Q: What does r2SCAN meta-GGA give for ScHf5N6 [C2/m]?
A: The volume is 11.5 Å³/atom.

Task: estimate the r2SCAN+rVV10 result for ordered Mg0.75Zn0.25Te [P-43m].
Answer: volume 32.1 Å³/atom

Task: estimate the HSE06 hybrid DFT result for ZnInAsTe [R3m].
Answer: volume 28.8 Å³/atom

Q: What does r2SCAN+rVV10 give for Ho4GaSe3 [Pm-3m]?
A: The volume is 23.3 Å³/atom.

Q: What does r2SCAN+rVV10 give for Li2SrBr4 [Pnma]?
A: The volume is 24.9 Å³/atom.

Task: estimate the r2SCAN meta-GGA result for BaY2S4 [Pnma].
Answer: volume 25.8 Å³/atom

Task: estimate the r2SCAN meta-GGA result for NaSi2N3 [Cmc21].
Answer: volume 10.5 Å³/atom
Experiment gives it a volume of 10.59 Å³/atom (293 K, diffraction).

Task: estimate the r2SCAN+rVV10 result for CaTi2SnO6 [Pmn21].
Answer: volume 11.7 Å³/atom